{"formula": "SiC", "sg": "No. 156", "case": "at 2.5 GPa", "xc": "GFN1-xTB (tight binding)", "average volume per atom [A^3/atom]": 11.2, "measured": "SiC (R3m) at ambient pressure: volume 10.36 Å³/atom (diffraction)"}
{"formula": "AlBN2", "sg": "R3m", "case": "+3% biaxial strain in the (0001) plane, other dimensions held", "xc": "MS2", "directionally averaged hole effective mass (harmonic mean) [m₀]": 0.704, "elastic strain energy [meV/atom]": 27.29, "average of the two in-plane principal stresses (tension taken as positive) [GPa]": 17.04}
{"formula": "zinc-blende SiGe", "sg": "No. 216", "case": "ε_biax = +1% in the (001) plane", "xc": "PBEsol on HSE06 bands+SOC", "direction-averaged μ_e at 300 K [cm2/V·s]": 1554, "electron mobility at 300 K averaged over directions in the strained plane [cm2/V·s]": 2167, "electron drift mobility at 300 K, perpendicular to the strain plane [cm2/V·s]": 326.4, "μ_h (300 K, directional average) [cm2/V·s]": 4904, "μ_p (∥ strained plane, avg., 300 K) [cm2/V·s]": 4245, "μ_p normal to the strained plane at 300 K [cm2/V·s]": 6222}
{"formula": "B2NP", "sg": "No. 156", "xc": "PBE", "average electron effective mass [m₀]": 0.42}
{"formula": "AlTa", "sg": "No. 123", "xc": "r2SCAN", "near-Fermi-level density of states (DOS, window half-width ≈ 0.2 eV) [states/eV per atom]": 0.371, "mean Fermi velocity ⟨v_F⟩ [10⁵ m/s]": 6.412, "directionally averaged bare plasma frequency [eV]": 5.668, "ab-plane unscreened plasma frequency [eV]": 5.029, "ω_p ∥ c [eV]": 6.766, "direction-averaged resistivity scaling figure of merit (ρ_0λ) [10⁻¹⁶ Ω m²]": 11.93}
{"formula": "2H-GaAgO2", "xc": "LDA", "average volume per atom [A^3/atom]": 11.5, "measured": "GaAgO2 (Pna21): volume 13.59 Å³/atom (293 K, diffraction)"}
{"formula": "Al2CuAu", "sg": "No. 156", "xc": "PET-MAD-S 1.6 (machine-learned potential)", "C44 [GPa]": 46.57, "Poisson's ratio (Voigt–Reuss–Hill average)": 0.352, "v_L (polycrystal) [km/s]": 4.186, "aggregate shear-wave velocity V_S [km/s]": 2.002, "Debye temperature from elastic constants [K]": 270.5}
{"formula": "hcp Mg", "sg": "No. 194", "xc": "PBEsol", "average volume per atom [A^3/atom]": 22.5, "measured": "volume 23.24 Å³/atom (diffraction)"}
{"formula": "VFeSb", "sg": "F-43m", "case": "at 6 GPa", "xc": "BLYP", "average volume per atom [A^3/atom]": 16.1}
{"formula": "InGa2PAs2", "sg": "I-4m2", "xc": "r2SCAN", "average volume per atom [A^3/atom]": 23.7}
{"formula": "Bi2O2Se", "sg": "I4/mmm", "case": "+2.25% biaxial strain in the (001) plane", "xc": "PW91", "remark": "doubtful: the gap is so narrow that the bands may be inverted", "average electron effective mass [m₀]": 0.15, "measured": "unstrained Bi2O2Se (body-centred tetragonal, I4/mmm): electron mass 0.14 m_e (single crystal, in the basal plane, 10 K, ARPES)"}
{"formula": "BeNa2O2", "sg": "No. 139", "xc": "PBE", "average electron effective mass [m₀]": 0.44}